PBE run on KMnS2 (space group C2/c), (001) surface, 9.7 Å film (remark: doubtful) finished: WF = 4.46 eV
rev-vdW-DF2 run on α-PbO (space group P4/nmm), sheet, 2 layers finished: calculated E_g = 2.04 eV; vs observed: bulk PbO (P4/nmm): band gap 1.94 eV (300 K, optical absorption)